Computed values

formula & space group & system & functional & remark & calculated band-gap energy [eV] & experiment \\
\hline
platinum(IV) sulfide (PtS₂) & - & 2D slab & DFT-HSE06 & - & 2.76 & - \\
PdPtGeSi & Pm & 2 + 2 superlattice & DFT (LDA) & - & 0.00 & - \\
NbNi₃ & Pmmn & - & DFT-PBE & - & 0.00 & - \\
Li2Mg2BiAs & P21/m & 4 + 4 superlattice & r²SCAN+rVV10 & - & 0.00 & - \\
LaYAl₂O₆ & R3̄ & 2 + 2 superlattice & PBE0@PBE & - & 7.56 & - \\
ordered Si₀.₅Ge₀.₅O₂ & F4̄3m & - & DFT-r2SCAN & - & 5.04 & - \\
rock-salt CaTe & Fm-3m & - & HSE06@PBE & - & 2.34 & optical gap 4.1 eV \\
PbSnSSe & Pmm2 & - & DFT-PBE & - & 0.00 & - \\
YAgMg & P63/mmc & - & revTPSS & - & 0.00 & - \\
ordered LaBr₁.₅Cl₁.₅ & P6̄ & 3 + 3 superlattice & HSE06@PBE & - & 5.79 & - \\
tungsten disulphide (WS₂) & - & 2D slab, two layers, parallel, S over S & DFT (LDA) & - & 1.60 & - \\
gallium(II) selenide (GaSe) & - & 2D slab, two layers, turned 180°, Se over a hollow & DFT-HSE06 & - & 2.46 & - \\
hcp Hf & P63/mmc & - & RPBE & - & 0.00 & band gap 0 eV (a metal, no gap) \\
GeC & - & sheet & DFT-HSE06 & - & 2.88 & - \\
InGaS2 & - & sheet, two layers, turned 180°, S over a hollow & HSE06@PBE & - & 2.19 & - \\
CdZnSeTe & R3m & - & DFT-r2SCAN & - & 1.25 & - \\
ordered Zn₀.₂₅Cd₀.₂₅Hg₀.₅S₀.₅Te₀.₅ & P3m1 & 1 + 1 superlattice & rSCAN & - & 0.00 & - \\
BiSbSe2Te & - & sheet, two layers, turned 180°, Se over Se & PBEsol+D3 & - & 0.67 & - \\
magnesium metasilicate (MgSiO₃) & C2/m & - & HSE06@PBE & - & 6.28 & MgSiO3 (enstatite, Pbca): band gap 8.8 eV (300 K, normal-incidence specular reflectance) \\
FeNiSeTe & P3m1 & 1 + 1 superlattice & DFT-r2SCAN & doubtful & 0.00 & - \\
InSe & - & sheet, two layers, turned 180°, Se over a hollow & HSEsol & - & 1.61 & - \\
wurtzite cadmium sulphide & P6₃mc & - & HSE06@PBE & - & 2.06 & band gap 2.4 eV (greenockite) \\
silver indium telluride chalcopyrite & - & - & SCAN & - & 0.41 & band gap 1.0 eV (bulk) \\
ordered PbGe₀.₅Sn₀.₅ & P3m1 & - & DFT-r2SCAN & - & 0.00 & - \\
CdSc2Se4 & - & sheet, two layers, parallel, Se over Sc & DFT-PBE & - & 1.32 & - \\
ordered Ba₀.₅Sr₀.₅O₂ & P4/mmm & 1 + 1 superlattice & DFT-r2SCAN & - & 3.04 & - \\
ordered Hf₀.₅Zr₀.₅SnS₂Se₂ & P3m1 & 2 + 2 superlattice & HSE06@PBE & - & 1.29 & - \\
tin(IV) sulfide (SnS₂) & - & 2D slab, two layers, parallel, S over Sn & HSEsol & - & 2.09 & - \\
CsCl-type LiAg & Pm-3m & - & vdW-DF & - & 0.00 & - \\
ordered Cs₀.₅Rb₀.₅CuS₂ & Amm2 & 1 + 1 superlattice & DFT-PBE & - & 0.87 & - \\
ordered Ga₀.₅Al₀.₅Bi & P3m1 & - & DFT-HSE06 & - & 0.00 & - \\
Pd4BiAs2PBr4 & P1 & 1 + 1 superlattice & PW91 & - & 0.00 & - \\